* Cu2TaCs5P4 (space group P2_1/c), temperature: 300: Boltzmann equation in PET-MAD, on a structure that the potential relaxed and DFT didn't share of the lattice thermal conductivity that is tunnelling between modes at 300 K by the Boltzmann equation in a learned potential 54 %, share of the heat-carrying phonons' scattering that is by four-phonon collisions at 300 K by the Boltzmann equation in a learned potential 14 %, free path beyond which half of the heat is carried at 300 K by the Boltzmann equation in a learned potential 1.6 nm
* Ca3Mg3W2O12 (space group Ia-3d), temperature: 300: Boltzmann equation in PET-MAD, on a structure that the potential relaxed and DFT didn't share of the lattice thermal conductivity that is tunnelling between modes at 300 K by the Boltzmann equation in a learned potential 37 %, share of the heat-carrying phonons' scattering that is by four-phonon collisions at 300 K by the Boltzmann equation in a learned potential 4 %, free path beyond which half of the heat is carried at 300 K by the Boltzmann equation in a learned potential 30.1 nm, lattice thermal conductivity along a at 300 K by the Boltzmann equation in a learned potential 2.71 W/(m K), lattice thermal conductivity along b at 300 K by the Boltzmann equation in a learned potential 2.71 W/(m K), lattice thermal conductivity along c at 300 K by the Boltzmann equation in a learned potential 2.71 W/(m K)
* HgCeN2 (space group R-3m), temperature: 300: Boltzmann equation in PET-OMat, on a structure that the potential relaxed and DFT didn't share of the lattice thermal conductivity that is tunnelling between modes at 300 K by the Boltzmann equation in a learned potential 1 %, share of the heat-carrying phonons' scattering that is by four-phonon collisions at 300 K by the Boltzmann equation in a learned potential 12 %, free path beyond which half of the heat is carried at 300 K by the Boltzmann equation in a learned potential 72.0 nm
* ordered NaNbTe0.5S1.5 (space group Pm), temperature: 300: Boltzmann equation in PET-MAD, on a structure that the potential relaxed and DFT didn't share of the lattice thermal conductivity that is tunnelling between modes at 300 K by the Boltzmann equation in a learned potential 2 %, share of the heat-carrying phonons' scattering that is by four-phonon collisions at 300 K by the Boltzmann equation in a learned potential 8 %, free path beyond which half of the heat is carried at 300 K by the Boltzmann equation in a learned potential 33.7 nm
* ordered Hg0.2Zn0.8O (space group C2/c), temperature: 300: Boltzmann equation in PET-MAD, on a structure that the potential relaxed and DFT didn't share of the lattice thermal conductivity that is tunnelling between modes at 300 K by the Boltzmann equation in a learned potential 3 %, share of the heat-carrying phonons' scattering that is by four-phonon collisions at 300 K by the Boltzmann equation in a learned potential 10 %, free path beyond which half of the heat is carried at 300 K by the Boltzmann equation in a learned potential 29.4 nm
* CuRhO2 (space group R-3m), temperature: 300: Boltzmann equation in PET-MAD, on a structure that the potential relaxed and DFT didn't share of the lattice thermal conductivity that is tunnelling between modes at 300 K by the Boltzmann equation in a learned potential 0.0 %, share of the heat-carrying phonons' scattering that is by four-phonon collisions at 300 K by the Boltzmann equation in a learned potential 20 %, free path beyond which half of the heat is carried at 300 K by the Boltzmann equation in a learned potential 59.1 nm
* ZnCsSb (space group P6_3/mmc), temperature: 300: Boltzmann equation in PET-MAD, on a structure that the potential relaxed and DFT didn't share of the lattice thermal conductivity that is tunnelling between modes at 300 K by the Boltzmann equation in a learned potential 2 %, share of the heat-carrying phonons' scattering that is by four-phonon collisions at 300 K by the Boltzmann equation in a learned potential 24 %, free path beyond which half of the heat is carried at 300 K by the Boltzmann equation in a learned potential 17.3 nm
* LaSrBr5 (space group P2_1/c), temperature: 300: Boltzmann equation in PET-MAD, on a structure that the potential relaxed and DFT didn't share of the lattice thermal conductivity that is tunnelling between modes at 300 K by the Boltzmann equation in a learned potential 42 %, share of the heat-carrying phonons' scattering that is by four-phonon collisions at 300 K by the Boltzmann equation in a learned potential 10 %, free path beyond which half of the heat is carried at 300 K by the Boltzmann equation in a learned potential 9.3 nm
* Bi2Mg2Ba (space group P-3m1), temperature: 300: Boltzmann equation in PET-MAD, on a structure that the potential relaxed and DFT didn't share of the lattice thermal conductivity that is tunnelling between modes at 300 K by the Boltzmann equation in a learned potential 1 %, share of the heat-carrying phonons' scattering that is by four-phonon collisions at 300 K by the Boltzmann equation in a learned potential 16 %, free path beyond which half of the heat is carried at 300 K by the Boltzmann equation in a learned potential 32.0 nm
* RhAgO2 (space group R-3m), temperature: 300: Boltzmann equation in PET-MAD, on a structure that the potential relaxed and DFT didn't share of the lattice thermal conductivity that is tunnelling between modes at 300 K by the Boltzmann equation in a learned potential 0.0 %, share of the heat-carrying phonons' scattering that is by four-phonon collisions at 300 K by the Boltzmann equation in a learned potential 16 %, free path beyond which half of the heat is carried at 300 K by the Boltzmann equation in a learned potential 80.7 nm
* ordered PtSe0.25S0.75 (space group P-4m2), temperature: 300: Boltzmann equation in PET-MAD, on a structure that the potential relaxed and DFT didn't share of the lattice thermal conductivity that is tunnelling between modes at 300 K by the Boltzmann equation in a learned potential 0.0 %, share of the heat-carrying phonons' scattering that is by four-phonon collisions at 300 K by the Boltzmann equation in a learned potential 9 %, free path beyond which half of the heat is carried at 300 K by the Boltzmann equation in a learned potential 154.1 nm
* RbAuO2 (space group Cmcm), temperature: 300: Boltzmann equation in PET-MAD, on a structure that the potential relaxed and DFT didn't share of the lattice thermal conductivity that is tunnelling between modes at 300 K by the Boltzmann equation in a learned potential 3 %, share of the heat-carrying phonons' scattering that is by four-phonon collisions at 300 K by the Boltzmann equation in a learned potential 14 %, free path beyond which half of the heat is carried at 300 K by the Boltzmann equation in a learned potential 9.5 nm
* SnPtPdS6 (space group P3m1), temperature: 300: Boltzmann equation in PET-MAD, on a structure that the potential relaxed and DFT didn't share of the lattice thermal conductivity that is tunnelling between modes at 300 K by the Boltzmann equation in a learned potential 0.0 %, share of the heat-carrying phonons' scattering that is by four-phonon collisions at 300 K by the Boltzmann equation in a learned potential 5 %, free path beyond which half of the heat is carried at 300 K by the Boltzmann equation in a learned potential 145.7 nm
* BaCuScTe3 (space group Cmcm), temperature: 300: Boltzmann equation in PET-OMAD, on a structure that the potential relaxed and DFT didn't share of the lattice thermal conductivity that is tunnelling between modes at 300 K by the Boltzmann equation in a learned potential 10 %, share of the heat-carrying phonons' scattering that is by four-phonon collisions at 300 K by the Boltzmann equation in a learned potential 13 %, free path beyond which half of the heat is carried at 300 K by the Boltzmann equation in a learned potential 11.5 nm
* ZrI2F2 (space group I4/mmm), temperature: 300: Boltzmann equation in PET-MAD, on a structure that the potential relaxed and DFT didn't share of the lattice thermal conductivity that is tunnelling between modes at 300 K by the Boltzmann equation in a learned potential 3 %, share of the heat-carrying phonons' scattering that is by four-phonon collisions at 300 K by the Boltzmann equation in a learned potential 20 %, free path beyond which half of the heat is carried at 300 K by the Boltzmann equation in a learned potential 11.7 nm
* rocksalt lead monotelluride (space group Fm-3m), temperature: 300: Boltzmann equation in PET-OMAD, on a structure that the potential relaxed and DFT didn't share of the lattice thermal conductivity that is tunnelling between modes at 300 K by the Boltzmann equation in a learned potential 5 %, share of the heat-carrying phonons' scattering that is by four-phonon collisions at 300 K by the Boltzmann equation in a learned potential 28 %, free path beyond which half of the heat is carried at 300 K by the Boltzmann equation in a learned potential 8.1 nm, lattice thermal conductivity along a at 300 K by the Boltzmann equation in a learned potential 2.57 W/(m K), lattice thermal conductivity along b at 300 K by the Boltzmann equation in a learned potential 2.57 W/(m K), lattice thermal conductivity along c at 300 K by the Boltzmann equation in a learned potential 2.57 W/(m K); vs measured: thermal conductivity 2.3 W/(m K) (NaCl type, 298 K, approximate), thermal conductivity 2 W/(m K) (300 K)